First-principles data

cubic TiS2, -1.5% biaxial strain in the (110) plane; GFN1-xTB (tight binding) (remark: without LO-TO splitting); top optical phonon: 341 cm-1
Pb4CdSTe4 (space group R-3m), at 6 GPa; DFT-PBEsol; volume: 27.6 Å³/atom
Mo2Cu (space group I4/mmm); DFT-r2SCAN; volume: 14.5 Å³/atom
PtSn2 (space group Pnnm); DFT-PBEsol; volume: 22.7 Å³/atom; vs lab value: PtSn2 (Fm-3m): volume = 22.25 Å³/atom (diffraction)
TiAgF6 (space group P-1), +1.5% biaxial strain in the (001) plane; BLYP; net moment: 0.12 μB/atom
ordered Mg0.5Cd0.5O (space group Pmmn); TASK; mean electron mass: 0.32 m_e
AlBP2 (space group P3m1), at 10 GPa; DFT-PBEsol; volume: 14.5 Å³/atom
Nb5Hf (space group C2/m), -0.5% uniaxial strain along [100]; HSE12s+SOC; density of states within about 0.2 eV of the Fermi level: 1.163 states/eV per atom; energy relative to the unstrained cell: 0.085 meV/atom; uniaxial stress, positive in tension: -0.608 GPa
Cs2MoOCl5 (space group I4mm); DFT-r2SCAN; energy of formation: -1.89 eV/atom
B20 CrSi; vdW-DF3-opt2; volume: 12.0 Å³/atom; vs lab value: volume = 12.33 Å³/atom (diffraction)
HfTiMoCu (space group F-43m); DFT-HSE06; bulk modulus: 157 GPa
ordered Sc0.25In0.25Ga0.5N (space group C2/m); DFT-PBEsol; volume: 10.6 Å³/atom
In3P2As (space group P-3m1), -1% uniaxial strain along [0001]; GFN1-xTB (tight binding); energy relative to the unstrained cell: 0.215 meV/atom; uniaxial stress, positive in tension: -0.567 GPa
Ir2Al3 (space group P-3m1); DFT-HSE06; density of states within about 0.2 eV of the Fermi level: 0.429 states/eV per atom
Ba2Al2Se5 (space group P-3m1); SevenNet-l3i5+D3(BJ) (machine-learned potential); shear modulus (Hill average): 8.75 GPa; Young's modulus (Hill average): 24.63 GPa; elastic constant C11: 44.80 GPa; elastic constant C12: 42.86 GPa; elastic constant C13: 36.65 GPa; elastic constant C33: 82.65 GPa
CsKPdICl3 (space group Pm); DFT-r2SCAN (remark: doubtful); mean electron mass: 0.99 m_e